Computed values

According to DFT (PBE), Ni3CoB2 in Fmm2 (+1.5% biaxial (001) strain at constant perpendicular cell length) has a near-Fermi-level density of states (DOS, window half-width ≈ 0.2 eV) of 0.725 states/eV per atom, a near-E_F spin polarization of -16.33 %, a maximum local spin moment of 0.802 μB, an energy relative to the unstrained structure of 6.635 meV/atom and a mean in-plane stress (negative in compression) of 7.947 GPa.
According to DFT-LDA, In3BiPAs3 in Amm2 has a near-Fermi-level density of states (DOS, window half-width ≈ 0.2 eV) of 0.250 states/eV per atom.
According to DFT (PBE), WZrSSe3 in P3m1 (on the lattice of WMoSSe3) has a near-Fermi-level density of states (DOS, window half-width ≈ 0.2 eV) of 0.394 states/eV per atom.
According to r2SCAN meta-GGA, B20 AlPt in P213 (external pressure of 3 GPa) (remark: doubtful) has a near-Fermi-level density of states (DOS, window half-width ≈ 0.2 eV) of 0.151 states/eV per atom.
At the DFT (PBE) level, ZnNi4 in R-3m (uniaxial [0001] strain of -0.8%) shows a near-Fermi-level density of states (DOS, window half-width ≈ 0.2 eV) of 1.411 states/eV per atom, a near-E_F spin polarization of -63.11 %, a maximum local spin moment of 0.620 μB, an energy relative to the unstrained structure of 0.583 meV/atom and a uniaxial stress (+ tensile, − compressive) of -2.179 GPa.
In experiments on FePt (P4/mmm), the ordered moment is 2.8 μB (for Fe, by neutron diffraction, on a bulk sample). According to DFT (PBEsol), L10 iron platinum in P4/mmm has a near-Fermi-level density of states (DOS, window half-width ≈ 0.2 eV) of 0.639 states/eV per atom, a near-E_F spin polarization of -35.73 % and a maximum local spin moment of 2.834 μB.
According to DFT (PBEsol), Cd4Se3S in Pm-3m (+2% biaxial strain in the (001) plane, other dimensions held) (remark: doubtful) has a near-Fermi-level density of states (DOS, window half-width ≈ 0.2 eV) of 0.160 states/eV per atom.
As measured, Ni3Fe (Cu3Au type, Pm-3m) has an ordered moment of 2.99 μB (for Fe, ordered state). At the DFT (PBE) level, Ni3Fe in P4/mmm shows a near-Fermi-level density of states (DOS, window half-width ≈ 0.2 eV) of 1.189 states/eV per atom, an average electron speed at the Fermi level of 2.740 10⁵ m/s, a near-E_F spin polarization of -66.52 % and a maximum local spin moment of 2.578 μB.